DFT results

As measured, CdCO3 (R-3c) has a volume of 11.39 Å³/atom (diffraction).
Task: estimate the PBE+D3(BJ) result for otavite (CdCO3) (R-3c).
Answer: atomic volume 11.7 Å³/atom

Q: What does PBEsol give for the (001) B1 potassium fluoride surface (10.6 Å film)?
A: The surface energy per unit area is 0.19 J m⁻².